Computed values

## (100) NbNaK2Se4 surface (I-42m), film 4.0 angstroms in thickness
HSE06 hybrid DFT results
ionization potential (IP): 6.1 eV

## Sc2Se3 (P21/m), (100) surface, 13.0 Å film
HISS results
ionization potential (IP): 7.4 eV

## (11-20) NiGeO3 surface (R-3), film 9.9 angstroms in thickness
r²SCAN+rVV10 results
ionization potential (IP): 6.9 eV

## Ga2O3 (Pbcn), (010) surface, 10.0 Å film
r²SCAN+D3(BJ)-ATM results
ionization potential (IP): 6.9 eV

## (11-20) CuMgP surface (P63mc), film 3.9 angstroms in thickness
DFT-LDA results
ionization potential (IP): 4.5 eV

## (001) SrPS4 surface (P-1), film 14.9 angstroms in thickness
HSE06 hybrid DFT results
ionization potential (IP): 6.8 eV

## TlCdSb, (010) film, about 10 Å thick, with In for the outermost Tl
HISS+SOC results
ionization potential (IP): 4.3 eV

## (100) SnAg2S2Se surface (Cmc21), film 6.1 angstroms in thickness
r²SCAN+D3(BJ) results
ionization potential (IP): 5.9 eV

## (010) VNaCs2O4 surface (P21/m), film 9.2 angstroms in thickness
r²SCAN+D3(BJ) results
ionization potential (IP): 5.3 eV

## ordered GeS0.5Se0.5 (Pmc21), nanosheet, 1-layer slab
rev-vdW-DF2 results
ionization potential (IP): 4.8 eV
measured: GeS0.5Se0.5 (alloy, Pnma): ionisation energy = 5.6 eV (XPS)

## TiSn2Se6 (C2/m), sheet, 1 layer
r²SCAN+D3(BJ) results
ionization potential (IP): 6.0 eV

## AlZnPS, film with its surfaces parallel to the (11-20) planes, thickness ≈ 13 Å, indices referred to the ordered cell, As substituted for the outermost P
HSE06 hybrid DFT results
ionization potential (IP): 6.3 eV

## (101) Zn2SrAs2 surface (I4/mmm), film 11.5 angstroms in thickness
r2SCAN meta-GGA results
ionization potential (IP): 4.7 eV

## (010) Ta3O7F surface (Cmmm), film 5.3 angstroms in thickness
HISS results
ionization potential (IP): 7.5 eV

## (010) BiCaS2Br surface (C2/m), film 8.0 angstroms in thickness
HSE06 hybrid DFT results
ionization potential (IP): 6.3 eV

## MgZn2Te3 (I-4m2), (100) surface, 6.5 Å film
r²SCAN+D4 results
ionization potential (IP): 5.5 eV

## SiTe2 (P21/c), nanosheet, 2-layer stack
HSE06+D3 results
ionization potential (IP): 5.6 eV

## (11-20) CuAcTeO6 surface (P312), film 10.4 angstroms in thickness
HSE06 hybrid DFT results
ionization potential (IP): 7.4 eV

## (010) CoPS surface (P21/c), film 5.3 angstroms in thickness
r2SCAN meta-GGA results
ionization potential (IP): 5.2 eV

## ZrPbF6, film with its surfaces parallel to the (110) planes, approx. thickness 9 Å, H instead of the outermost F
HSE03 results
ionization potential (IP): 6.6 eV

## (001) orthorhombic SnCdO3 surface, film 11.0 angstroms in thickness
r²SCAN+rVV10 results
ionization potential (IP): 6.9 eV

## (10-10) TiLiRb2Cl6 surface (P-3m1), film 6.0 angstroms in thickness
r2SCAN meta-GGA results
ionization potential (IP): 4.0 eV

## Y2CBr2 (R-3m), nanosheet, 2-layer stack
DFT-LDA results
ionization potential (IP): 5.9 eV

## (010) CsAsH surface (C2/m), film 11.3 angstroms in thickness
GGA-PBEsol results
ionization potential (IP): 2.1 eV

## Li2FrAs, film with its surfaces parallel to the (010) planes, thickness ≈ 14 Å, indices referred to the ordered cell, In substituted for the outermost Li
HSE06 hybrid DFT results
ionization potential (IP): 4.1 eV

## (100) Mg3S2Se surface (Immm), film 5.6 angstroms in thickness
HSE12s results
ionization potential (IP): 5.2 eV

## HfW2O8 (P-3m1), sheet, 2 layers
rev-vdW-DF2 results
ionization potential (IP): 9.1 eV

## (010) Pb4SrSe5 surface (Immm), film 6.1 angstroms in thickness
r2SCAN meta-GGA results
ionization potential (IP): 4.5 eV

## (11-20) HgLiRbF6 surface (P312), film 8.1 angstroms in thickness
HSE06 hybrid DFT results
ionization potential (IP): 8.8 eV

## (110) AlAs surface, film 8.0 angstroms in thickness
PBEsol+SOC results
ionization potential (IP): 5.4 eV
measured: AlAs (F-43m): ionisation energy = 6 eV

## (100) PdRb2H4 surface (I4/mmm), film 6.0 angstroms in thickness
GGA-PBEsol results
ionization potential (IP): 4.5 eV

## (010) SrHOI surface (Pnma), film 6.3 angstroms in thickness
r²SCAN+D3(BJ) results
ionization potential (IP): 5.3 eV